Simulation summary

trigonal BiAlO3 (P-3m1, No. 164) was studied in rSCAN, where its theoretical lowest direct bandgap equals 2.039 eV.

Within optB88-vdW, trigonal Ge2Ga2Te5 (P-3m1, No. 164) (-1% biaxial strain parallel to (0001)) is found to have a density of electronic states g(E) within roughly 0.2 eV on either side of the Fermi level of 0.362 states/eV per atom.

rhombohedral TaTe2 (R-3m, No. 166) was studied in r2SCAN+D3(BJ), where its c33 equals 42.54 GPa, its c44 equals 13.04 GPa and its VRH Poisson's ratio equals 0.221.

triclinic ordered Cu2Zn0.5Cd0.5SiS2Se2 (P1, No. 1) (+1% axial strain in the [010] direction) was studied in MACE-MPA-0 (machine-learned potential), where its elastic strain energy equals 0.417 meV atom⁻¹ and its σ (uniaxial, tension positive) equals 0.650 GPa.

Within SevenNet-l3i5 (machine-learned potential), hexagonal CrNb3 (P63/mmc, No. 194) is found to have a lowest zone-centre optic mode frequency (negative when imaginary) of 36.90 cm^-1.

monoclinic IrLa4O7 (C2/m, No. 12) (-4.5% axial strain in the [010] direction) was studied in DFT (PBEsol), where its cell volume per atom equals 14.9 Å3/atom.

orthorhombic PtNa2S2 (Immm, No. 71) (-0.8% axial strain in the [010] direction) was studied in HSE06 hybrid DFT, where its cell parameter a equals 3.524 Å, its cell length b equals 6.657 Å, its unit cell dimension c equals 8.496 Å, its density equals 5.085 g/cm³, its nearest-neighbor distance averaged over all atoms equals 2.603 Å and its shortest Pt nearest-neighbour distance equals 2.347 Å.

Within r2SCAN meta-GGA, ilmenite-type MnGeO3 (R-3, No. 148) is found to have a cell parameter a of 5.017 Å, a unit cell dimension c of 14.37 Å, a density of 5.585 g/cm³, a nearest-neighbor distance averaged over all atoms of 1.919 Å, a shortest Mn nearest-neighbour distance of 2.085 Å and a largest Mn–ligand distance in the first coordination shell of 2.326 Å. In the lab, it shows a = 5.015, c = 14.324 Å (X-ray diffraction). In the lab, MnGeO3 (orthopyroxene, Pbca) shows a density of 4.777 g/cm³ (calculated from lattice constants, X-ray diffraction).

wolframite-type GaTaO4 (P2/c) (+3% biaxial strain in the (001) plane) was studied in r2SCAN meta-GGA, where its theoretical lowest direct bandgap equals 4.116 eV.

tetragonal Ir2FeIn (P4/mmm, No. 123) (P4/mmm ordering, 67% unlike pairs) was studied in r2SCAN-L (remark: doubtful: it includes the strain energy of another functional's geometry), where its E − E(Fm-3m ordering) equals 26.62 meV atom⁻¹.

Within HISS, higher manganese silicide Mn4Si7 (+1.6% strain along [001], no Poisson relaxation) is found to have a theoretical lowest direct bandgap of 1.443 eV. In the lab, Mn4Si7 (P-4c2) shows a smallest direct gap of 0.9 eV (film, optical absorption).

Within DFT-LDA, tetragonal Pd2W3 (I4/mmm, No. 139) is found to have a theoretical electronic band gap of 0.00 eV.

Within r2SCAN meta-GGA, tetragonal Hf5Se4 (I4/m, No. 87) is found to have a density of 10.52 g/cm³, a nearest-neighbor distance averaged over all atoms of 2.755 Å, a cell parameter a of 10.42 Å, a unit cell dimension c of 3.513 Å and a mean Se-site bond distance (CN = 6) of 2.773 Å.

WO2 (Fm-3m) was studied in vdW-DF2, where its cell volume per atom equals 10.8 Å3/atom. In the lab, WO2 (P21/c) shows a volume of 11.09 Å³/atom (diffraction).

Within HSE06 hybrid DFT, PdGe2 (Cmce) (+4.5% uniaxial strain along [001]) is found to have a theoretical electronic band gap of 0.00 eV.

Within SevenNet-0 (machine-learned potential), monoclinic GeSiO3 (P2/c, No. 13) is found to have a cell volume per atom of 14.8 Å3/atom.